Computed values

| Formula | Symmetry | Case | Method | Remark | Result | experimental value |
|---|---|---|---|---|---|---|
| aluminum nitride (AlN) | - | - | r2SCAN0 | - | calculated bandgap 6.6 eV | band gap 6.2 eV (wurtzite, 298 K) |
| rubidium silver indium bromide (RbAgIn2Br8) | P-1 | - | PBEsol | - | mean atomic volume 31 Å³/atom | - |
| indium aluminum arsenide (InAl5As6) | P3m1 | - | MACE-MPA-0+D3(BJ) (machine-learned potential) | - | mean atomic volume 24 Å³/atom | - |
| Zn2PI | P-6m2 | - | revPBE | - | calculated bandgap 0.0 eV | - |
| Ga2TeSe | P-6m2 | - | HSE06 | - | calculated bandgap 0.9 eV | GaTe0.5Se0.5 (alloy, monoclinic, C2/m): band gap 1.8 eV (nanostructure, photoluminescence) |
| MnBi2P2I2 | R-3m | (0001) plane strained biaxially by -1% | rev-vdW-DF2 | - | mean atomic volume 27 Å³/atom | - |
| AsSbSeTe2 | R3m | - | HSE06@PBE | doubtful: the step to a band edge, which was taken from another method's bands, may not hold here | calculated minimum vertical band gap 0.250 eV | - |
| MgZn4S4Se | R3m | +1.5% uniaxial strain along [1-100] | PBEsol | - | mean atomic volume 21 Å³/atom | - |
| hafnium zirconium titanium nitride (HfZr2Ti2N5) | R3m | (0001) plane strained biaxially by +1.6% | PBEsol | - | density of states N(E) averaged over approximately EF ± 0.2 eV 0.360 states/eV per atom; strain energy Es 8.132 meV/atom; average of the two in-plane principal stresses (tension taken as positive) 7.394 GPa | - |
| GeSi3 | P3m1 | (10-10) plane strained biaxially by -1% | GW (G0W0 from PBE) | - | calculated minimum vertical band gap 1.109 eV | - |
| Sr3TeO6 | R-3 | - | HSE06 | - | calculated minimum vertical band gap 5.519 eV | - |
| indium aluminum nitride (InAl5N6) | R3 | - | HSE06 | - | calculated bandgap 4.2 eV | - |
| NbAs | I41md | - | CHGNet 0.3.0 (machine-learned potential) | - | mean atomic volume 18 Å³/atom | volume 17.39 Å³/atom (diffraction) |
| W3Ag2 | Fmmm | +1.2% biaxial strain in the (100) plane | PET-MAD-S 1.6 (machine-learned potential) | - | mean atomic volume 17 Å³/atom | - |
| sodium bismuth hydride (NaBiH6) | R-3 | (0001) plane strained biaxially by -1.5% | PBE | doubtful | density of states N(E) averaged over approximately EF ± 0.2 eV 0.067 states/eV per atom | - |
| titanium cadmium phosphide (Ti2CdP2) | P4mm | at a pressure of 10 GPa | PBEsol | - | mean atomic volume 18 Å³/atom | - |
| HfTi2O6 | C2 | - | SCAN | - | calculated minimum vertical band gap 4.362 eV | - |
| potassium chloride (KCl) | - | - | GW (G0W0 from PBEsol) | - | calculated minimum vertical band gap 8.037 eV | band gap 8.5 eV (NaCl structure, approximate value) |
| PbGe3Si2N8 | Pm | under uniaxial strain of -3.6% in the [010] direction | GLLB-SC | - | calculated bandgap 2.1 eV | - |
| zinc oxide (Zn3O4) | Fd-3m | with the lattice vectors of Ni3O4 | PBE+U | - | calculated bandgap 0.0 eV | - |
| tungsten rhenium oxide (W2ReO9) | P-3m1 | - | PBEsol | - | calculated bandgap 0.0 eV | - |
| lanthanum yttrium aluminum oxide (LaYAl2O6) | I-42m | at a pressure of 1.5 GPa | HSE06+D3(BJ)-ATM | - | calculated bandgap 5.2 eV | - |
| Sr2AlNbO6 | P4/mmm | - | MACE-MPA-0 (machine-learned potential) | - | mean atomic volume 13 Å³/atom | - |
| gallium aluminum nitride (GaAlN2) | P3m1 | under uniaxial strain of +1% in the [0001] direction | GW (G0W0 from PBE) | - | calculated bandgap 4.2 eV | - |
| lithium hafnium molybdenum oxide (Li2HfMoO6) | R3 | - | PET-OMAD-S (machine-learned potential) | - | Voigt–Reuss–Hill shear modulus 67.95 GPa; aggregate Young's modulus Y (VRH) 168.7 GPa; elastic stiffness constant C11 191.0 GPa; elastic stiffness constant C12 51.36 GPa; elastic stiffness constant C13 70.10 GPa; elastic stiffness constant C33 219.7 GPa | - |
| Mo-Ru-Al compound MoRu2Al | Fm-3m | with the lattice vectors of TaRu2Al | PBE | - | density of states N(E) averaged over approximately EF ± 0.2 eV 1.036 states/eV per atom; average Fermi velocity 2.258 10⁵ m/s | - |
| TiTaTe4 | P-3m1 | -1.5% uniaxial strain along [11-20] | LDA | - | calculated bandgap 0.0 eV | - |
| Cd2AsCl | P3m1 | - | PBE+D3(BJ) | - | mean atomic volume 29 Å³/atom | - |
| Cd-Pb compound CdPb | P-6m2 | - | PBEsol | - | calculated bandgap 0.0 eV | - |
| VZr3SSe7 | P3m1 | - | PBE+D3(BJ) | - | net spin moment 0.1 μB/atom | - |
| lithium aluminum bromide (LiAlBr4) | P-4m2 | - | PBE+D3(BJ) | doubtful | relative permittivity εr (electronic contribution, averaged over directions) 5.605; orientationally averaged refractive index in the long-wavelength limit 2.368 | - |
| LaSi2NbO8 | I-4m2 | - | PBEsol | doubtful | effective mass of electrons 5.66 m0 | - |